Simulation summary

According to PBE+U, Pt2EuC2 in No. 70 has a volume of 15.1 Å³/atom.

According to PBE, an isolated sheet of ReMo2S5Se (uniaxial ε = +2% along the shortest lattice translation) has a density of states within about 0.2 eV of the Fermi level of 0.442 states/eV per atom, an energy relative to the unstrained cell of 2.720 meV/atom and a uniaxial stress, positive in tension of 1.416 N/m.

At the rev-vdW-DF2 level, Sn5PbO6 in No. 99 shows an energy of formation of -1.41 eV/atom.

At the PBE level, Ni2NbSc in No. 6 (-1.5% [001] uniaxial strain) shows a theoretical band gap of 0.00 eV.

According to PBE, an isolated sheet of ordered Cd0.5Mg0.5Cl2 (+3.2% in-plane biaxial strain) has an ionization energy of 8.02 eV.

At the r2SCAN level, ordered Mg0.5Hg1.5GeSe4 in No. 5 ((001) in-plane biaxial strain of +1.6%) shows a hole mass (harmonic mean over directions) of 0.304 m_e.

According to HSE06@PBE, a sheet of HfPtSSe3 (+2% biaxial strain in its plane) has a theoretical band gap of 1.36 eV.

In experiments on CuO (C2/c) at ambient pressure, the volume is 10.13 Å³/atom (diffraction). At the PBE level, CuO in P42/mmc (at 6 GPa) shows a volume of 10.8 Å³/atom.

At the PET-MAD-S 1.6+D3(BJ) (machine-learned potential) level, ordered Hg0.25Zn0.75S in No. 6 (pressure: 3 GPa) shows a volume of 20.0 Å³/atom.

At the rev-vdW-DF2 level, L12 Pd3La in No. 221 shows a lowest optical phonon at the zone centre (negative if imaginary) of 93.16 cm⁻¹.

In experiments on unstrained WS2 (2H, P63/mmc), the band gap is 1.35 eV. According to r2SCAN, WS2 in P63/mmc (+0.5% biaxial strain in the (0001) plane) has a theoretical band gap of 0.97 eV.

At the PBE+D3(BJ) level, WSSe in No. 164 (-2.4% [1-100] uniaxial strain) shows a lattice constant a of 3.160 Å, a lattice constant c of 12.50 Å, a density of 8.930 g/cm³, a mean distance to the nearest neighbour of 2.434 Å, a shortest distance from S to its first shell of neighbours of 2.395 Å and a longest distance from S to its first shell of neighbours of 2.412 Å.

At the PBEsol level, hexagonal NbB2 shows a resistivity times mean free path, ρλ (mean over directions) of 6.040 10⁻¹⁶ Ω m², a resistivity times mean free path, ρλ (in the basal plane) of 6.195 10⁻¹⁶ Ω m², a resistivity times mean free path, ρλ (along c) of 5.753 10⁻¹⁶ Ω m², a Poisson's ratio (Hill average) of 0.204, a longitudinal speed of sound in a polycrystal of 9.281 km/s and a transverse speed of sound in a polycrystal of 5.660 km/s.

At the TPSS level, Fe5Pt3Ni2 in P4/mmm shows a net moment of 1.68 μB/atom.

According to PET-OMat-S (machine-learned potential), Fe2RuScO6 in No. 146 has an elastic constant C44 of 74.82 GPa, a Poisson's ratio (Hill average) of 0.347, a longitudinal speed of sound in a polycrystal of 7.150 km/s, a transverse speed of sound in a polycrystal of 3.463 km/s and an elastic Debye temperature of 520.8 K.

According to PBEsol, ordered AlP0.5As0.5 in No. 160 ((0001) in-plane biaxial strain of +1%) has a static permittivity of 11.1.